zinc-blende BP (space group F-43m) by GFN1-xTB (tight binding) → shear modulus (Hill average) 134.9 GPa, Young's modulus (Hill average) 317.2 GPa, elastic constant C11 304.6 GPa, elastic constant C12 92.12 GPa, elastic constant C44 158.4 GPa, Poisson's ratio (Hill average) 0.175; vs experimental value: shear modulus 136 GPa, Young's modulus 324 GPa, C11 315 GPa (cubic, single crystal, 298 K), C12 100 GPa (293 K), C44 160 GPa (zincblende, 298 K, Brillouin scattering), Poisson's ratio 0.15 (polycrystal, derived from nanoindentation modulus and X-ray bulk modulus)
stannite-type copper iron tin selenide, under biaxial strain of +1.5% in the (001) plane by HSE03 → largest spin moment on one atom 3.349 μB
rhombohedral ordered Mg0.5Zn0.5O (space group R-3m), under biaxial strain of +1.6% in the (0001) plane by PBEsol → lattice constant a 3.055 Å, lattice constant c 14.47 Å, density 5.181 g/cm³, mean distance to the nearest neighbour 2.128 Å, shortest distance from Zn to its first shell of neighbours 2.155 Å, longest distance from Zn to its first shell of neighbours 2.155 Å
In3AlN4 (space group Pm) by PBE → shortest distance from In to its first shell of neighbours 2.132 Å, longest distance from In to its first shell of neighbours 2.241 Å
monoclinic ordered MgSi0.5Ge0.5O3 (space group Cm) by HSE06@PBE → calculated smallest direct gap 4.964 eV
rhombohedral ordered Ta0.5Nb0.5C (space group R-3m), P = 6 GPa by PBEsol → volume 10.8 Å³ per atom
rhombohedral ordered In1.5Ga0.5O3 (space group R3) by PBE → formation energy -1.67 eV per atom
monoclinic CaFeSi2O6 (space group C2/c), under biaxial strain of -2% in the (100) plane by PET-OMat-S (machine-learned potential) → energy relative to the unstrained cell 4.583 meV/atom, mean in-plane stress, positive in tension -3.260 GPa